{"formula": "BaSrMgMoO6", "sg": "F-43m", "xc": "AM05", "static dielectric constant": 33}
{"formula": "BaMgPH", "sg": "P63mc", "case": "-1% biaxial strain in the (0001) plane", "xc": "GGA-PBEsol", "static dielectric constant": 13}
{"formula": "Ba4Hf3O10", "sg": "I4/mmm", "case": "at 8 GPa", "xc": "GGA-PBEsol", "static dielectric constant": 32}
{"formula": "NaCd2AlSe4", "sg": "I-4", "case": "at 2 GPa", "xc": "r²SCAN", "static dielectric constant": 8}
{"formula": "Al3BP3As", "sg": "Pmm2", "case": "+0.75% biaxial strain in the (001) plane", "xc": "GGA-PBEsol", "remark": "doubtful", "static dielectric constant": 12}
{"formula": "cubic boron nitride", "xc": "GGA-PBEsol", "static dielectric constant": 7, "experiment": "static permittivity 7.1 (300 K, infrared reflectivity)"}
{"formula": "MgBeGe2P4", "sg": "I-4", "case": "-3.6% biaxial strain in the (001) plane", "xc": "GGA-PBEsol", "remark": "doubtful", "static dielectric constant": 13}
{"formula": "MgAlInSe4", "sg": "Imma", "xc": "GGA-PBEsol", "remark": "doubtful", "static dielectric constant": 13}
{"formula": "LiLu2NbO6", "sg": "R3", "case": "on the lattice of LiLa2NbO6", "xc": "GGA-PBEsol", "static dielectric constant": 24}
{"formula": "BeCdGeS3O", "sg": "P1", "case": "+2% biaxial strain in the (010) plane", "xc": "GGA-PBEsol", "static dielectric constant": 10}
{"formula": "NaAg2InCl6", "sg": "R3", "case": "-4.5% biaxial strain in the (0001) plane", "xc": "r²SCAN+D3(BJ)", "static dielectric constant": 7}
{"formula": "RbBiSeTe", "sg": "R3m", "xc": "GGA-PBEsol", "remark": "doubtful", "static dielectric constant": 29}
{"formula": "Zn2Ga3AlO8", "sg": "R-3m", "xc": "r²SCAN", "static dielectric constant": 10}
{"formula": "Ba4H4ICl3", "sg": "I4mm", "xc": "r²SCAN", "static dielectric constant": 10}
{"formula": "Rb2CdF2Br2", "sg": "I4/mmm", "xc": "r²SCAN+D3(BJ)", "static dielectric constant": 6}
{"formula": "Ag2Au2SnPbO4", "sg": "C2", "case": "+0.5% biaxial strain in the (001) plane", "xc": "r²SCAN", "remark": "doubtful", "static dielectric constant": 14}